Computed values

Q: What does DFT (r2SCAN) give for the barium cadmium antimonide BaCdSb<sub>2</sub> (I4/mmm, #139)?
A: The net magnetization is 0.0 μB per atom.

Task: estimate the DFT (r2SCAN) result for SrAu2Al2 (P4/nmm).
Answer: volumetric mass density 8.38 g cm⁻³, cohesive energy 3.86 eV/atom and total density of states (TDOS) at E<sub>F</sub> 0.45 per eV per atom

Q: What does r2SCAN+rVV10 give for the rubidium aluminum silicide RbAlSi (P6<sub>3</sub>/mmc, #194)?
A: The atomic volume is 30 A^3/atom.

Q: What does r2SCAN+rVV10 give for the potassium titanium antimonide KTiSb (P4/nmm, #129) (remark: the magnetic order is undecided)?
A: The largest atom-resolved magnetic moment is 1.47 μB, the saturation magnetic polarisation J<sub>s</sub> is 0.27 T, the magnitude of the spin polarization at the Fermi level is 97 % and the E(lowest non-FM order) − E(FM) is 0.3 meV per magnetic atom.

Task: estimate the r2SCAN+U result for Ag<sub>3</sub>Fe(AsO<sub>4</sub>)<sub>2</sub> (C2/m, #12).
Answer: net magnetization 0.0 μB per atom

Q: What does r2SCAN+U give for Li<sub>2</sub>VIO<sub>7</sub> (P1, #1)?
A: The calculated smallest direct band-gap energy E<sub>g</sub>,dir is 2.28 eV.

Q: What does hybrid DFT (HSE06) give for the cesium iron oxide CsFeO<sub>2</sub> (Ima2, #46)?
A: The largest atom-resolved magnetic moment is 3.71 μB, the saturation magnetic polarisation J<sub>s</sub> is 0.00 T and the E(lowest non-FM order) − E(FM) is -337 meV per magnetic atom.
Measurements on CsFeO2 (Pbca) find an ordered moment of 3.9 μB (for Fe, neutron powder diffraction).

Q: What does DFT (PBE) give for the tantalum rhodium boride TaRh<sub>2</sub>B<sub>2</sub> (P3<sub>1</sub>, #144) (ISPIN = 1)?
A: The volumetric mass density is 10.92 g cm⁻³, the cohesive energy is 6.68 eV/atom and the total density of states (TDOS) at E<sub>F</sub> is 0.51 per eV per atom.

Q: What does r2SCAN+rVV10 give for KMn<sub>2</sub>AsS (I4mm, #107)?
A: The formation energy from the elements is -0.9 eV/atom.

Q: What does DFT (r2SCAN) give for Ba3LaRu2O9 (P63/mmc)?
A: The largest atom-resolved magnetic moment is 1.36 μB, the saturation magnetic polarisation J<sub>s</sub> is 0.00 T and the E(lowest non-FM order) − E(FM) is -10 meV per magnetic atom.
When Ba3LaRu2O9 (P63/mmc) is measured, the ordered moment is 1.4 μB (6-layer polytype, for Ru, 1.6 K, neutron powder diffraction).

Q: What does DFT (r2SCAN) give for the Ba-Ir-Pb compound Ba<sub>3</sub>Ir<sub>4</sub>Pb<sub>4</sub> (I-43m, #217)?
A: The volumetric mass density is 11.27 g cm⁻³, the energy above the lowest-energy combination of other phases is 155 meV/atom, the cohesive energy is 4.48 eV/atom and the total density of states (TDOS) at E<sub>F</sub> is 0.79 per eV per atom.

Q: What does r2SCAN+rVV10 give for Cu3MnSe4 (P-43m)?
A: The volumetric mass density is 5.58 g cm⁻³, the cohesive energy is 3.67 eV/atom and the total density of states (TDOS) at E<sub>F</sub> is 0.511 per eV per atom.

Q: What does HSEsol give for kesterite copper zinc germanium sulfide (I-4)?
A: The calculated electronic band gap is 2.0 eV.
In experiments on Cu2ZnGeS4 (I-4), the band gap is 2.11 eV (10 K, optical transmission).

Q: What does DFT (PBE) give for YTe (Cmcm)?
A: The net magnetization is 0.0 μB per atom.

Task: estimate the DFT (r2SCAN) result for the Tm-Hf-Ni compound TmHf<sub>3</sub>Ni<sub>4</sub> (Pm, #6).
Answer: atomic volume 16 A^3/atom

Q: What does G0W0 with the Wannier-Mott model (from r2SCAN) give for the lithium zinc indium selenide LiZn<sub>2</sub>InSe<sub>4</sub> (I-42m, #121)?
A: The lowest zero-momentum exciton energy E<sub>X</sub> (G0W0/BSE) is 2.81 eV.